{"compound": "stetindite (cerium(IV) orthosilicate)", "method": "HSE06", "magnetic moment [μB/atom]": 0.00}
{"compound": "(11-21) NdCoZn4 surface", "space_group": "P-6m2", "method": "r2SCAN", "work function [eV]": 3.81}
{"compound": "Ag3NbTe4", "space_group": "P-43m", "method": "r2SCAN+rVV10", "mass that the first step takes up as O2 [%]": 1.3}
{"compound": "Ga2PbTe", "space_group": "I-42d", "method": "r2SCAN+rVV10", "formation energy [eV/atom]": -0.06}
{"compound": "MgTi5Ga3", "space_group": "P63/mcm", "method": "r2SCAN", "density [g/cm³]": 5.38, "energy above competing phases [meV/atom]": 46, "cohesive energy [eV/atom]": 4.14, "states at Fermi level [per eV per atom]": 0.74}
{"compound": "YScSi2O7", "space_group": "C2", "method": "r2SCAN", "shear modulus [GPa]": 68, "Young's modulus [GPa]": 178}
{"compound": "LaO(O2)", "space_group": "Cmcm", "method": "r2SCAN+rVV10", "volume [Å³/atom]": 13.2}
{"compound": "Li2MnTeO6", "space_group": "R3", "method": "r2SCAN+U", "largest atomic moment [μB]": 2.62, "magnetisation [T]": 0.37, "lead of parallel spins over the best other order [meV per magnetic atom]": 5}
{"compound": "YMoFe11", "space_group": "Imm2", "method": "r2SCAN", "density [g/cm³]": 7.63, "energy above competing phases [meV/atom]": 55, "cohesive energy [eV/atom]": 4.65, "states at Fermi level [per eV per atom]": 0.65}
{"compound": "PtO", "space_group": "P42/mmc", "system": "(110) surface", "method": "r2SCAN+rVV10", "surface energy [J/m2]": 1.64}
{"compound": "Sc6Ga2N", "space_group": "Fm-3m", "method": "r2SCAN", "shear modulus [GPa]": 48, "Young's modulus [GPa]": 120}
{"compound": "MgTi5N6", "space_group": "C2/m", "method": "r2SCAN", "bulk modulus [GPa]": 275}
{"compound": "(10-1) CaSc4O6 surface", "space_group": "C2/m", "method": "r2SCAN", "work function [eV]": 2.24}
{"compound": "K2Ca3Br8", "space_group": "C2/m", "method": "HSE06", "computed band gap [eV]": 5.85}
{"compound": "Ti3O", "space_group": "P-31c", "method": "r2SCAN", "volume [Å³/atom]": 13.5, "experiment": "volume 13.72 Å³/atom (diffraction)"}
{"compound": "NbCo2Pd", "space_group": "R-3m", "method": "PBEsol+DMFT at 600 K with a fixed double counting, paramagnetic", "paramagnet's gap by DMFT [eV]": 0.0, "mass enhancement by DMFT": 1.64, "electronic heat capacity coefficient γ by DMFT, per formula unit [mJ/(mol K²)]": 18.0, "largest instantaneous local moment along one axis by DMFT [μB]": 1.76, "paramagnet's largest lasting local moment along one axis by DMFT [μB]": 0.40}